{"formula": "HfTiCu4Al2", "sg": "P-6m2", "xc": "PBEsol", "second-order elastic constant C33 [GPa]": 277.1, "second-order elastic constant C44 [GPa]": 72.64, "VRH Poisson's ratio": 0.271, "polycrystalline longitudinal elastic wave velocity v_l [km s⁻¹]": 5.664, "shear sound speed (polycrystalline) [km s⁻¹]": 3.175, "Debye characteristic temperature from elastic data [K]": 434.1}
{"formula": "Re2CoSn3", "sg": "Cmmm, #65", "case": "at the lattice parameters of Mn2CoSn3", "xc": "HSE06", "spin polarisation of the electronic states near the Fermi level [%]": 8.77, "largest on-site spin moment [Bohr magnetons]": 2.170}
{"formula": "FeCo3Pd2", "sg": "P2/m", "xc": "PBEsol", "bulk modulus B [GPa]": 211}
{"formula": "WHfZrO6", "sg": "P312, #149", "xc": "HISS", "remark": "doubtful", "calculated lowest direct band-gap energy E_dir [eV]": 1.028}
{"formula": "Ba3LaN4", "sg": "I4/mmm, #139", "xc": "OFR2", "DOS near E_F (about ±0.2 eV) [states/eV per atom]": 0.408}
{"formula": "GaB2N2P", "sg": "P3m1, #156", "xc": "r2SCAN+rVV10", "a-axis lattice constant [Å]": 2.676, "unit-cell edge length c [Å]": 20.64, "volumetric mass density [g cm⁻³]": 3.901, "average distance from each atom to its closest neighbor [Å]": 1.798}
{"formula": "NiAg7", "sg": "Fm-3m, #225", "xc": "SevenNet-l3i5 (machine-learned potential)", "remark": "without LO-TO splitting", "highest phonon wavenumber at q = 0 (without LO–TO splitting) [cm^-1]": 186}
{"formula": "hexagonal lanthanum oxide", "sg": "P-3m1, #164", "case": "+0.75% uniaxial strain parallel to [1-100]", "xc": "r2SCAN+SOC", "V/N [Å³ per atom]": 16.4, "lab value": "unstrained La2O3 (Ia-3): volume = 18.62 Å³/atom (diffraction)"}
{"formula": "ScPtAl", "sg": "P-62m, #189", "xc": "HSE06", "DOS near E_F (about ±0.2 eV) [states/eV per atom]": 0.550}
{"formula": "MoMnFeAl", "sg": "P4mm, #99", "case": "(100)-plane biaxial strain: +3.6%, cell clamped out of plane", "xc": "HSE06", "DOS near E_F (about ±0.2 eV) [states/eV per atom]": 0.200, "average Fermi velocity [10⁵ m/s]": 3.899, "energy relative to the unstrained structure [meV per atom]": 51.37, "average of the two in-plane principal stresses (tension taken as positive) [GPa]": 16.95}
{"formula": "body-centered cubic molybdenum", "case": "biaxially strained by -0.8% in the (110) plane", "xc": "PBEsol", "DOS near E_F (about ±0.2 eV) [states/eV per atom]": 0.626, "average Fermi velocity [10⁵ m/s]": 8.021, "orientationally averaged unscreened plasma frequency [eV]": 8.917, "directionally averaged resistivity–mean free path product [10⁻¹⁶ Ω m²]": 5.804, "energy relative to the unstrained structure [meV per atom]": 3.107, "average of the two in-plane principal stresses (tension taken as positive) [GPa]": -4.077, "lab value": "Mo (Im-3m): product of resistivity and mean free path = 6.2 10⁻¹⁶ Ω m² (film, 295 K, by Fuchs' model, Fuchs-Sondheimer fit of resistivity against thickness); unstrained Mo (Im-3m): plasma energy = 7.46 eV (by Drude fit to optical constants)"}
{"formula": "Zr3S3SeTe2", "sg": "Cm, #8", "case": "(001)-plane biaxial strain: +3%, cell clamped out of plane", "xc": "optPBE-vdW", "energy relative to the unstrained structure [meV per atom]": 19.30, "average of the two in-plane principal stresses (tension taken as positive) [GPa]": 3.651}